Within GGA-PBEsol, inverse trirutile O<sub>6</sub>V<sub>2</sub>W (+0.75% strain applied along the [100] axis) is found to have a V/N of 10 Å³ per atom. In the lab, unstrained O6V2W (P42/mnm) shows a volume of 10.54 Å³/atom (diffraction).

monoclinic AuO<sub>2</sub>Pt (space group P2/m, No. 10) (-2% strain applied along the [001] axis) was studied in GGA-PBEsol, where its V/N equals 14 Å³ per atom.